Crystal & Symmetry & Case & Method & Remark & Result & measured \\
\hline
CsCu$_{4}$Se$_{3}$ (cesium copper selenide) & P4/mmm, #123 & - & r²SCAN+rVV10 & - & electronic density of states near the Fermi level (within about 0.2 eV) 0.447 states/eV per atom & - \\
Ca2FeSbO6 & P4/mmm & - & PBE & - & electronic density of states near the Fermi level (within about 0.2 eV) 0.300 states/eV per atom; spin polarisation near the Fermi level -63.71 %; largest single-site spin moment (m$_{max}$) 3.245 μ_B & - \\
PbGeH8 & Amm2 & - & LDA & - & electronic density of states near the Fermi level (within about 0.2 eV) 0.157 states/eV per atom & - \\
hcp cadmium metal & - & +2.25% [11$\bar{2}$0] uniaxial strain, lateral dimensions fixed & PBEsol & - & electronic density of states near the Fermi level (within about 0.2 eV) 0.297 states/eV per atom; ⟨v$_{F}$⟩ 11.99 10⁵ m/s; strain energy per atom 2.277 meV/atom; uniaxial stress (+ tensile, − compressive) 1.884 GPa & - \\
C$_{3}$Ge$_{4}$Sn & P3m1, #156 & (0001) biaxial strain, ε$_{∥}$ = +1.5%, ε$_{⊥}$ = 0 & GFN1-xTB (tight binding) & - & electronic density of states near the Fermi level (within about 0.2 eV) 0.136 states/eV per atom; strain energy per atom 5.181 meV/atom; mean in-plane stress σ$_{∥}$ (positive = tensile) 3.322 GPa & - \\
antiperovskite CFe$_{3}$Zn & - & biaxial ε$_{∥}$ = +0.8%, (001) plane & PBEsol & - & electronic density of states near the Fermi level (within about 0.2 eV) 0.696 states/eV per atom; spin polarisation near the Fermi level -73.23 %; largest single-site spin moment (m$_{max}$) 1.459 μ_B; strain energy per atom 2.108 meV/atom; mean in-plane stress σ$_{∥}$ (positive = tensile) 4.032 GPa & - \\
AuAlI$_{4}$ (gold aluminum iodide) & R$\bar{3}$m, #166 & - & r2SCAN & - & electronic density of states near the Fermi level (within about 0.2 eV) 0.874 states/eV per atom & - \\
Rh3Pb2Se2 & R-3m & at 8 GPa & PBEsol & - & electronic density of states near the Fermi level (within about 0.2 eV) 0.446 states/eV per atom; temperature of fusion (T$_{fus}$) 1220 K & Rh3Pb2Se2 (R-3m) at ambient pressure: melting point 1121 K (powder, DTA peak in sealed silica ampoule) \\
VTaSi$_{2}$ (vanadium tantalum silicide) & Pmm2, #25 & - & PBEsol & - & electronic density of states near the Fermi level (within about 0.2 eV) 0.511 states/eV per atom; ⟨v$_{F}$⟩ 4.323 10⁵ m/s & - \\
Ni-Cu compound NiCu$_{3}$ & Cmmm, #65 & - & LDA & - & electronic density of states near the Fermi level (within about 0.2 eV) 0.504 states/eV per atom; ⟨v$_{F}$⟩ 5.525 10⁵ m/s & - \\
β-iron monoboride & - & FM state & AM05 & - & electronic density of states near the Fermi level (within about 0.2 eV) 0.810 states/eV per atom; spin polarisation near the Fermi level -78.36 %; largest single-site spin moment (m$_{max}$) 1.144 μ_B & FeB (Pnma): ordered moment 1.1 μB (for Fe, 4 K, magnetisation) \\
Tl-In compound TlIn$_{2}$ & P6/mmm, #191 & keeping the TlBi$_{2}$ lattice & PBEsol & doubtful & electronic density of states near the Fermi level (within about 0.2 eV) 0.529 states/eV per atom; ⟨v$_{F}$⟩ 9.131 10⁵ m/s & - \\
Ni-Pt compound Ni$_{2}$Pt & Immm, #71 & keeping the Ru$_{2}$Pt lattice & PBEsol & - & electronic density of states near the Fermi level (within about 0.2 eV) 1.755 states/eV per atom; ⟨v$_{F}$⟩ 2.395 10⁵ m/s; spin polarisation near the Fermi level -76.11 %; largest single-site spin moment (m$_{max}$) 0.766 μ_B; free-carrier plasma energy averaged over all directions 5.817 eV; ⟨ρλ⟩ (orientational average) 5.533 10⁻¹⁶ Ω m² & - \\
WVC$_{2}$ (tungsten vanadium carbide) & Pmm2, #25 & under +2.4% shear between [001] and [100] & PBEsol & - & electronic density of states near the Fermi level (within about 0.2 eV) 0.742 states/eV per atom; ⟨v$_{F}$⟩ 2.956 10⁵ m/s; strain energy per atom 3.314 meV/atom; shear stress 4.582 GPa & - \\
CdZnTe$_{2}$ (cadmium zinc telluride) & R$\bar{3}$m, #166 & keeping the PbZnTe$_{2}$ lattice & PBEsol & - & electronic density of states near the Fermi level (within about 0.2 eV) 0.510 states/eV per atom; ⟨v$_{F}$⟩ 5.174 10⁵ m/s & - \\
Co-Ag-Al compound CoAgAl$_{2}$ & P4/mmm, #123 & - & LDA & - & electronic density of states near the Fermi level (within about 0.2 eV) 0.371 states/eV per atom; ⟨v$_{F}$⟩ 5.847 10⁵ m/s; spin polarisation near the Fermi level -0.86 %; largest single-site spin moment (m$_{max}$) 0.483 μ_B & - \\